compound & space group & system & theory & remark & result & experiment \\
\hline
Zr$_{3}$Si$_{2}$ & - & (100)-cut slab, ≈11-Å-thick layer & PBEsol & - & density of states within about 0.2 eV of the Fermi energy 1.000 states/eV per atom & - \\
3C-SiC & F-43m & - & r²SCAN+rVV10 & - & atomic volume 10.3 Å^3/atom & volume = 10.35 Å³/atom (diffraction) \\
PdNiSi$_{2}$ & P2$_{1}$/m, monoclinic & Pt$_{Pd}$, substituted fraction x = 1/8 & PBE & - & lattice parameter a 5.419 Å; b 3.412 Å; cell parameter along the c axis 5.932 Å; average distance from the dopant site to its 10 nearest neighbors 2.642 Å; lattice volume change on a per-atom basis 0.134 % & - \\
TaHfSe$_{4}$ & P$\bar{6}$m2, hexagonal & - & PBE+D3(BJ) & - & density of states within about 0.4 eV of the Fermi energy 0.463 states/eV per atom & - \\
R-niobium pentoxide (100) & C2/m, monoclinic & film 13.0 angstroms in thickness & PBE & - & electron affinity (EA) 4.39 eV & Nb2O5 (phase not stated): electron affinity = 4.25 eV \\
Al$_{4}$Ga$_{2}$Se$_{3}$S$_{3}$ & - & isolated sheet & PBE & doubtful & directionally averaged hole effective mass (harmonic mean) 2.807 m_e & - \\
ordered Si$_{0.5}$Ge$_{0.5}$ & P$\bar{6}$m2, hexagonal & - & r²SCAN+rVV10 & - & atomic volume 21.2 Å^3/atom & - \\
GaS (gallium(II) sulfide) & P$\bar{6}$m2, hexagonal & isolated sheet, 1L & LDA & - & calculated VBM–CBM gap 2.41 eV & GaS (beta-GaS, hexagonal layered, P63/mmc): band gap = 2.44 eV (few layers, 10.3 nm, spectroscopic imaging ellipsometry) \\